InAlO₃ (I4/mcm, tetragonal) | SevenNet-l3i5 (machine-learned potential) | lowest ω_opt(Γ) (< 0 if imaginary): -261.9 cm^-1
Sn2Ge5C (P3m1) | GFN1-xTB (tight binding) | lowest ω_opt(Γ) (< 0 if imaginary): -38.26 cm^-1
cubic Mg₂Ge | r²SCAN | G_H: 48.82 GPa | Hill-averaged Young's modulus: 113.8 GPa | C11: 124.0 GPa | C12: 23.00 GPa | C44: 47.75 GPa; vs observed: shear modulus 46.9 GPa (single crystal, isotropic average of measured single-crystal elastic constants), C11 118 GPa (single crystal, 298 K, adiabatic), C12 23 GPa, C44 47 GPa (single crystal, 298 K, adiabatic)
FeCoF4 (Cmmm), -1.6% uniaxial strain along [010] | GGA-PBE | volume per atom: 12.2 A^3/atom
Pd5Pb3 (Pbam) | WC (remark: doubtful: it includes the strain energy of another functional's geometry) | formation energy: -0.19 eV atom⁻¹
In₃Al₂P₅ (R3m, rhombohedral), (0001) biaxial strain, ε = +2.4% | GFN1-xTB (tight binding) | volume per atom: 25.0 A^3/atom
akimotoite (MgSiO₃) | PET-MAD-S 1.6+D3(BJ) (machine-learned potential) | G_H: 137.9 GPa | Hill-averaged Young's modulus: 338.7 GPa | C11: 460.0 GPa | C12: 141.2 GPa | C13: 74.38 GPa | C33: 384.6 GPa; vs observed: shear modulus 132 GPa (ilmenite, 298 K, Voigt-Reuss-Hill average), C11 472 GPa (ilmenite, single crystal), C12 168 GPa (ilmenite, single crystal), C13 70 GPa (ilmenite, single crystal), C33 382 GPa (ilmenite structure, 298 K); MgSiO3 (phase not stated): Young's modulus 90 GPa (ceramic)
Nb₂AsP (Cm, monoclinic) | GGA-PBE | unit-cell edge length a: 12.07 Å | b lattice parameter: 3.398 Å | c-axis lattice parameter: 6.841 Å | ρ: 7.194 g cm⁻³ | avg. NN distance r_NN: 2.561 Å | interaxial angle β in the conventional cell: 106.3 degrees
AlBN₂ (P3m1, trigonal), (0001) biaxial strain, ε = +3% | GGA-PBE | volume per atom: 8.8 A^3/atom
HfV₃N₄ (Cmmm, orthorhombic) | GGA-PBE (remark: doubtful) | ρ: 8.338 g cm⁻³ | avg. NN distance r_NN: 2.105 Å | unit-cell edge length a: 5.980 Å | b lattice parameter: 8.546 Å | c-axis lattice parameter: 3.019 Å | average V-site bond length (6 nearest neighbors): 2.114 Å
Li₃Sn₂Bi₂ (C2/m, monoclinic) | vdW-DF | formation energy: -0.19 eV atom⁻¹
LaAl₂Ge₂ (P3̄m1, trigonal), (0001) biaxial strain, ε = +1.5% | GGA-PBE | lowest ω_opt(Γ) (< 0 if imaginary): 92.21 cm^-1